According to HSE06, a neutral As-on-B antisite (site 2 of 4) in trigonal Ga$_2$B$_4$As$_3$Sb$_3$ (space group P3m1) (36-atom cell, from the pure elements) (remark: doubtful: it includes the strain energy of another functional's geometry) has a defect formation enthalpy ΔH$_f$ of 2.18 eV.
According to r²SCAN, rhombohedral Fe$_6$MnCo$_2$ (space group R$\bar{3}$) has a density of states within about 0.4 eV of the Fermi energy of 0.595 states/eV per atom, a spin polarization near E$_F$ of -51.73 %, an arithmetic mean of the Voigt and Reuss shear moduli of 83.75 GPa, a Young's modulus (Voigt–Reuss–Hill average) of 214.3 GPa, a highest phonon frequency at q = 0 for the cell used in the calculation of 297.8 cm⁻¹ and a maximum atom-resolved spin moment of 3.405 μ_B.
According to MS-B86bl, Cd substituting for Ga in Ba5Ga2Al3Sn (space group P-6m2) (12.5% Cd) (remark: doubtful) has a density of states within about 0.4 eV of the Fermi energy of 0.373 states/eV per atom.
According to r2SCAN+SOC, triclinic Ta$_2$Ag (space group P$\bar{1}$) has a density of states within about 0.4 eV of the Fermi energy of 0.784 states/eV per atom.
At the r2SCAN+rVV10 level, cubic V$_3$Ir (space group Fm$\bar{3}$m) shows a volume of 13.2 Å3/atom. In the lab, V3Ir (Pm-3n) shows a volume of 13.70 Å³/atom (diffraction).
According to PBEsol, monoclinic Ti$_2$Cu$_3$Ga (space group P2/m) (remark: doubtful: it relaxed to a cell whose proportions differ from the given one's by over 8%) has a density of states within about 0.4 eV of the Fermi energy of 0.955 states/eV per atom, a spin polarization near E$_F$ of 6.33 % and a maximum atom-resolved spin moment of 0.592 μ_B.
According to HSE06, the (010) monoclinic Zr$_8$N$_2$O surface (space group C2/m) (3.8 Å film) (remark: doubtful: it includes the strain energy of another functional's geometry) has a surface energy γ of 2.18 J m⁻².
According to MACE-MPA-0 (machine-learned potential), the (11-20) surface of Ir2CoPt (space group R3m) (5.4 Å film) has a surface energy γ of 2.48 J m⁻².
According to r²SCAN, a neutral Mo-on-Ti antisite in Ti2MoBi (space group P4/mmm) (32-atom cell) has a density of states within about 0.4 eV of the Fermi energy of 0.685 states/eV per atom.
At the HSE06 level, the (010) surface of Sc5AlN6 (space group Cmmm) (6.6 Å film) shows a valence band maximum below the vacuum level of 3.77 eV.
At the PBEsol level, BaMnIrAs2 (space group I-4m2) (remark: not the ground state; without LO-TO splitting) shows a highest phonon wavenumber at q = 0 (without LO–TO splitting) of 251 cm⁻¹.
At the LDA level, Sr replacing K in cubic K$_2$HfTaO$_6$ (space group Fm$\bar{3}$m) (1 in 8) shows a density of states within about 0.4 eV of the Fermi energy of 0.410 states/eV per atom.
At the HSE06 level, monoclinic AgVF$_6$ (space group C2/m) (remark: doubtful) shows an electron band mass of 3.61 m₀.
At the HSE12s level, a two-dimensional structure of monoclinic TiCl$_3$ (titanium trichloride) (space group C2/c) (2 layers) shows a maximum atom-resolved spin moment of 0.885 μ_B.
According to mTASK, a two-dimensional structure of rhombohedral LaHCl$_2$ (space group R3m) (1 layer) has a valence band maximum below the vacuum level of 8.30 eV.
According to r²SCAN, the (11$\bar{2}$0) rhombohedral Pt$_2$NiGe$_4$ surface (space group R$\bar{3}$m) (7.8 Å film) has a ⟨d$_{NN}$⟩ of 2.404 Å, a slab thickness between the outermost nuclei of 6.394 Å and a shortest interatomic distance of 2.305 Å.